{"compound": "Pb2MgSe2Te", "space_group": "#139", "method": "DFT (LDA)", "energy of formation [eV/atom]": -0.62}
{"compound": "rock-salt strontium monosulfide", "method": "vdW-DF-cx", "volume [Å³/atom]": 27.2, "lab value": "volume = 27.27 Å³/atom (diffraction)"}
{"compound": "D022 titanium trialuminide", "system": "under biaxial strain of +0.75% in the (001) plane", "method": "DFT-PBE", "calculated band gap [eV]": 0.00, "lab value": "unstrained TiAl3 (phase not stated): band gap = 0 eV (metallic, no gap)"}
{"compound": "scandium aluminum nitride (ScAlN2)", "space_group": "#115", "method": "DFT (LDA)", "volume [Å³/atom]": 11.9}
{"compound": "NaCl-type calcium monosulfide", "system": "at 3 gigapascals", "method": "PET-OMAD-S (machine-learned potential)", "volume [Å³/atom]": 21.3, "lab value": "CaS (Fm-3m) at ambient pressure: volume = 23.03 Å³/atom (diffraction)"}
{"compound": "TlGaPAs", "space_group": "R3m", "method": "DFT (LDA)", "bulk modulus [GPa]": 67}
{"compound": "AlBP2", "space_group": "P-4m2", "method": "DFT-PBE", "volume [Å³/atom]": 16.0}
{"compound": "tantalum ruthenium nitride (TaRuN)", "space_group": "#129", "method": "DFT-r2SCAN", "lattice constant a [Å]": 3.006, "lattice constant c [Å]": 7.930, "density [g/cm³]": 13.72, "mean distance to the nearest neighbour [Å]": 2.133}
{"compound": "Mg2Si", "space_group": "Fm-3m", "method": "DFT-r2SCAN", "calculated smallest direct gap [eV]": 2.491, "lab value": "smallest direct gap = 2.17 eV (roughly, at 77 K, by reflectivity)"}
{"compound": "MgO (magnesium monoxide)", "method": "revPBE+D3(BJ)", "volume [Å³/atom]": 9.4, "lab value": "volume = 9.35 Å³/atom (300 K, diffraction)"}
{"compound": "NbSb2", "space_group": "C2/m", "method": "PET-OMAD-S (machine-learned potential)", "bulk modulus [GPa]": 100}
{"compound": "yttrium gallium nitride (YGaN2)", "space_group": "#156", "method": "DFT-PBEsol", "volume [Å³/atom]": 14.6}